We ran PBE0@PBE on a neutral aluminum-on-gallium antisite defect (Al_Ga) (6-fold site) in ordered In0.5GaAl0.5O3 in Cm (30-atom cell) and found that its calculated largest energy gap near the Fermi level is 4.358 eV and its calculated HOMO-LUMO gap is 4.358 eV.

When Ga substituting for Mg in MgZnSe2 in P-4m2 (1 in 8) is calculated with PBE, the calculated largest energy gap near the Fermi level is 1.362 eV and the calculated HOMO-LUMO gap is 0.000 eV.

When a neutral Mg vacancy in CaMgAsBr in Pmm2 (32-atom cell) is calculated with HSE06 (remark: doubtful), the calculated largest energy gap near the Fermi level is 1.211 eV.

We ran PBEsol on silicon incorporated on the aluminum sublattice (Si_Al) (site 1 of 3) in ordered Sc0.25Al0.75N in P3m1 (1 in 12) and found that its calculated largest energy gap near the Fermi level is 3.127 eV and its calculated HOMO-LUMO gap is 0.000 eV.

We ran LDA on ordered Ge1.5Si1.5N4 in P-6 and found that its calculated largest energy gap near the Fermi level is 3.343 eV and its calculated HOMO-LUMO gap is 3.343 eV.

We ran PBEsol on nitrogen incorporated on the oxygen sublattice (N_O) in a sheet of CdH2O2 (1 in 14) and found that its calculated largest energy gap near the Fermi level is 1.640 eV and its calculated HOMO-LUMO gap is 0.000 eV.

We ran HSE06+D3(BJ) on hafnium incorporated on the titanium sublattice (Hf_Ti) in LiLaTi2O6 (lithium lanthanum titanium oxide) in Pmm2 (1 in 8) and found that its calculated largest energy gap near the Fermi level is 3.822 eV and its calculated HOMO-LUMO gap is 3.822 eV.

When AlAs (cubic, F-43m) is measured, the band gap is 2.16 eV (indirect). We ran HSE06 on wurtzite aluminum arsenide in P63mc and found that its calculated largest energy gap near the Fermi level is 2.466 eV and its calculated HOMO-LUMO gap is 2.466 eV.

Measurements on undoped InGaO3 (β-Ga2O3 type, C2/m) find a band gap of 3.3 eV (approximate). We ran PBE0 on mercury incorporated on the indium sublattice (Hg_In) (6-fold site) in InGaO3 (indium gallium oxide) in Cm (1 in 6) (remark: doubtful) and found that its calculated largest energy gap near the Fermi level is 1.952 eV.

Measurements on undoped CdIn2Se4 (P-42m) find a band gap of 1.55 eV (photocurrent spectral response in a photoelectrochemical cell). When a neutral In-on-Cd antisite in CdIn2Se4 in P-42m (28-atom cell) is calculated with r2SCAN, the calculated largest energy gap near the Fermi level is 1.288 eV and the calculated HOMO-LUMO gap is 0.000 eV.

Experimentally, Mg0.2Zn0.8O (alloy, wurtzite, P63mc) has an optical gap of 3.75 eV (film, 300 K, nominal composition, Mg fraction 0.1725 by EDX, Tauc plot of absorption). We ran LDA+U on iron incorporated on the zinc sublattice (Fe_Zn) (site 2 of 2) in ordered Mg0.2Zn0.8O in Imm2 (25% Fe) and found that its calculated largest energy gap near the Fermi level is 0.508 eV and its calculated HOMO-LUMO gap is 0.000 eV.

We ran PBE+D3 on silicon incorporated on the indium sublattice (Si_In) in ordered In0.5Ga0.5AlO3 in R3 (1 in 4) and found that its calculated largest energy gap near the Fermi level is 2.841 eV and its calculated HOMO-LUMO gap is 0.000 eV.

When YScO3 (amorphous) is measured, the band gap is 6.0 eV (film). When nitrogen incorporated on the oxygen sublattice (N_O) (site 1 of 2) in yttrium scandate in R32 (1 in 18) is calculated with HSE06, the calculated largest energy gap near the Fermi level is 2.581 eV, the calculated HOMO-LUMO gap is 2.486 eV, the net μ_spin per cell is 1 μB and the largest on-site spin moment is 0.552 μB.

In the lab, undoped PbS0.5Se0.5 (alloy, Fm-3m) shows a band gap of 0.33 eV (300 K). We ran optB88-vdW on iodine incorporated on the selenium sublattice (I_Se) in ordered PbS0.5Se0.5 in R-3m (1 in 7) and found that its calculated largest energy gap near the Fermi level is 0.618 eV and its calculated HOMO-LUMO gap is 0.000 eV.

We ran LDA on AsPS3 in P21/c and found that its calculated largest energy gap near the Fermi level is 1.464 eV and its calculated HOMO-LUMO gap is 1.464 eV.

When zinc incorporated on the aluminum sublattice (Zn_Al) (site 2 of 2) in ordered In0.5Al0.5As in R3m (1 in 8) is calculated with PBE, the calculated largest energy gap near the Fermi level is 0.702 eV and the calculated HOMO-LUMO gap is 0.000 eV.

When MoSSe (P3m1) is measured, the optical gap is 1.78 eV (film, 1 layer, 0 K, photoluminescence of the neutral exciton). We ran optB88-vdW on MoSSe in Pnma and found that its calculated largest energy gap near the Fermi level is 0.904 eV and its calculated HOMO-LUMO gap is 0.904 eV.

We ran B3LYP on a neutral chlorine-site vacancy (V_Cl) in ZrPCl in P3m1 (under +2.4% of biaxial strain in the (0001) plane, 27-atom cell) and found that its calculated largest energy gap near the Fermi level is 1.756 eV and its calculated HOMO-LUMO gap is 0.000 eV.

Experimentally, undoped CdS (P63mc) has a band gap of 2.4 eV (295 K). We ran PBE0@PBE on neutral interstitial sulfur (S_i) in cadmium sulphide in I-4m2 (under -0.5% of biaxial strain in the (001) plane, 32-atom cell) and found that its calculated largest energy gap near the Fermi level is 2.268 eV and its calculated HOMO-LUMO gap is 2.268 eV.

We ran PBEsol on beryllium incorporated on the boron sublattice (Be_B) (3-fold site) in B3N2As in Cm (1 in 18) and found that its calculated largest energy gap near the Fermi level is 0.510 eV and its calculated HOMO-LUMO gap is 0.000 eV.

When AgCd2CCl in Pm is calculated with r²SCAN+rVV10, the calculated largest energy gap near the Fermi level is 1.243 eV and the calculated HOMO-LUMO gap is 1.243 eV.

When YScIn2N4 (yttrium scandium indium nitride) in R-3m is calculated with HSE03, the calculated largest energy gap near the Fermi level is 2.781 eV and the calculated HOMO-LUMO gap is 2.781 eV.

We ran HSE06 on boron incorporated on the silicon sublattice (B_Si) in La2Si3O9 in P63/m (1 in 6) and found that its calculated largest energy gap near the Fermi level is 4.334 eV, its calculated HOMO-LUMO gap is 1.809 eV, its net μ_spin per cell is 1 μB and its largest on-site spin moment is 0.399 μB.

We ran PBE+D3(BJ) on ordered In0.75Ga0.25Se in Pm and found that its calculated largest energy gap near the Fermi level is 0.335 eV and its calculated HOMO-LUMO gap is 0.335 eV.